WMoSeTe3 (C2/m) by GLLB-SC => calculated Eg (direct) 1.359 eV
AlB2-type VB2 (P6/mmm), (11-20) surface, 6.0 Å film by r2SCAN => N(E) within ~0.2 eV of EF 0.335 states/eV per atom
CsTaTe3 (P63/mmc) by PBEsol => N(E) within ~0.4 eV of EF 0.438 states/eV per atom
LiZn3SbO6 (R-3c), substitutional Pt impurity at the Li site (Pt(Li)), sublattice concentration 1/4 by PBEsol => ΔE_sub 6.3 eV
CsK3P2O6F2 (Pmn21) by r2SCAN => effective mass of electrons 0.51 m_e
SnZnSi2O6(001) surface (C2/c), 5.1 Å thin film by PBEsol => IP 6.8 eV
CdSnS3 (R-3), (11-20) surface, 13.2 Å film by PBE => IP 6.4 eV
zirconium titanium nitride (Zr2TiN3) (Immm) by PBEsol => N(E) within ~0.4 eV of EF 0.385 states/eV per atom
Li2TaSbO6 (R-3), (11-20) surface, 10.4 Å film by PW91 => IP 7.1 eV
titanium molybdenum silicide (TiMoSi2) (Pmn2_1), neutral Si antisite on the Ti site (Si(Ti)), supercell size: 32 atoms by PBEsol => N(E) within ~0.4 eV of EF 0.577 states/eV per atom
La3Te2S (I4/mmm) by r2SCAN => formation energy from the elements -2.0 eV atom⁻¹
niobium(IV) selenide, 2D form by PBE => N(E) within ~0.4 eV of EF 0.557 states/eV per atom
θ-aluminum(III) oxide, substitutional N impurity at the O site (N(O)) (site 2 of 3), with 5.56% nitrogen by HSE06@PBE => calculated HOMO-LUMO gap 3.546 eV, total magnetization of the cell 1 μ_B, maximum atom-resolved spin moment 0.281 μ_B
magnesium zinc oxide (MgZn3O4) (Cm), (010) surface, 6.5 Å thin film by PBEsol => surface energy γ 1.1 J/m2
vacancy-ordered double perovskite cesium chlorostannate (Fm-3m) by PBEsol => mean high-frequency relative permittivity 2.975, directionally averaged long-wavelength refractive index 1.725, birefringence Δn (ne − no) 0.000 [experimental value: refractive index = 1.672 (powder, at 589 nm, grain immersion in white light)]
Bi4S3Te3 (P-1) by PBE+D3(BJ) => unit-cell parameter a 4.189 Å, cell length b 7.132 Å, unit cell dimension c 10.08 Å
yttrium sesquioxide(010) surface (Pccn), 18.2 Å thin film by PBE0@PBE => calculated VBM–CBM gap 4.3 eV [experimental value: bulk Y2O3 (cubic, Ia-3): band gap = 5.6 eV]
cadmium zinc telluride (Cd2ZnTe3) (Imm2) by bond-order (force field) => V/N 32 Å³/atom
rock-salt indium monophosphide(001) surface, 13.6 Å thin film by PBE => vacuum work function 4.6 eV [experimental value: InP (zincblende, F-43m): work function = 4.65 eV]
silicon(IV) oxide (P2_12_12_1), substitutional Ga impurity at the Si site (Ga(Si)) (site 1 of 2), sublattice concentration 1/8 by PBEsol => unit-cell parameter a 7.160 Å, cell length b 7.338 Å, unit cell dimension c 7.161 Å, mean dopant-site bond length (CN = 4) 1.821 Å, change in average atomic volume 5.078 %
MgCd3S2Te2 (R3m), (11-20) surface, 6.5 Å film by r2SCAN (remark: doubtful: it includes the strain energy of another functional's geometry) => surface energy γ 0.3 J/m2
thorium technetium silicide (ThTc2Si2) (I4/mmm), substitutional Sr impurity at the Th site (Sr(Th)), biaxially strained by +1.6% in the ordered crystal's own (001) plane, 1 out of 5 by PET-OMat-S (machine-learned potential) => ΔE_sub 1.7 eV
yttrium vanadate (I4_1/amd) by PBEsol => V/N 13 Å³/atom [experimental value: volume = 13.28 Å³/atom (diffraction)]
tantalum niobium oxide (TaNb3O8) (Cmmm), (010) surface, 3.5 Å thin film by PBE => vacuum work function 5.5 eV